Q: What does r²SCAN give for CdAuZr (P63/mmc, hexagonal)?
A: The minimum over directions of the r2SCAN phonon-limited resistivity ρ at room temperature is 19.64 μΩ·cm.

Task: estimate the DD-r2SCANH with spin-orbit coupling result for HgBaS2 (Pmc21, orthorhombic).
Answer: calculated bandgap 2.32 eV

Task: estimate the r²SCAN result for the (110) surface of KTbTe4 (P4/nbm).
Answer: E_surf 0.35 J/m2

Task: estimate the r²SCAN result for MoHfSi (Pnma, orthorhombic).
Answer: hyperbolic bandwidth 0.00 eV, chroma C* 3, L* value 78, CIELAB a* -3, b* value 2 and smallest principal plasma frequency ħω_p 2.85 eV

Q: What does r²SCAN give for ZrSnGe (Cmcm)?
A: The bulk modulus is 95 GPa.

Q: What does r²SCAN give for the IrY4Te(100) surface (Pnma, orthorhombic)?
A: The E_surf is 0.87 J/m2.

Q: What does Boltzmann equation in PET-OMat, on a structure that the potential relaxed and DFT didn't give for AlLiO2 (R-3m, rhombohedral) (temperature: 300)?
A: The fractional contribution of the wave-like channel to κph at room temperature from the BTE using a machine-learning potential (MLP) is 3.04 %, the relative weight of the four-phonon channel in the scattering of phonons that carry heat, from MLIP-based Boltzmann transport at room temperature is 19.5 %, the Λ at κ_cum/κL = 0.5 (MLP-based phonon BTE, 300 K) is 11.0 nm, the phonon thermal conductivity along a at room temperature from the BTE with MLIP force constants is 20.90 W/mK, the MLIP-BTE κl ∥ b at room temperature is 20.90 W/mK and the lattice thermal conductivity along the c axis at room temperature (BTE, MLIP) is 8.36 W/mK.
When AlLiO2 (P41212) is measured, the thermal conductivity is 13.5 W/(m K) (300 K, experimental value quoted from Ortiz et al.).

Task: estimate the PBEsol result for Ge5Te6 (R-3m, rhombohedral).
Answer: volume per atom 26.2 A^3/atom

Q: What does r²SCAN give for the Pm3CO2(10-1) surface (C2/c, monoclinic)?
A: The E_surf is 1.00 J/m2.

Q: What does r²SCAN give for Ga2Ca5As6 (Pbam, orthorhombic)?
A: The κ_lat along the a axis at room temperature from the phonon Boltzmann equation in r2SCAN is 2.08 W/mK, the b-axis lattice thermal conductivity at room temperature from the Boltzmann transport equation with r2SCAN is 1.96 W/mK, the κL,c(300 K) from DFT (r2SCAN) + phonon BTE is 3.82 W/mK, the MFP below which phonons contribute 50% of κ_lat at room temperature (r²SCAN, BTE) is 21.1 nm, the average lattice thermal conductivity κL at room temperature without isotope scattering (Boltzmann transport equation, r2SCAN) is 2.64 W/mK and the r2SCAN BTE 4ph share of heat-carrying phonon scattering at room temperature is 5.7 %.

Q: What does r2SCAN+rVV10 give for the Sn4Pd2Pr(201) surface (Pnma, orthorhombic) (remark: perhaps lowered by a distortion)?
A: The E_surf is 0.93 J/m2.

Task: estimate the r2SCAN+rVV10 result for the (1-10) surface of As2OS2 (P-1).
Answer: E_surf 0.28 J/m2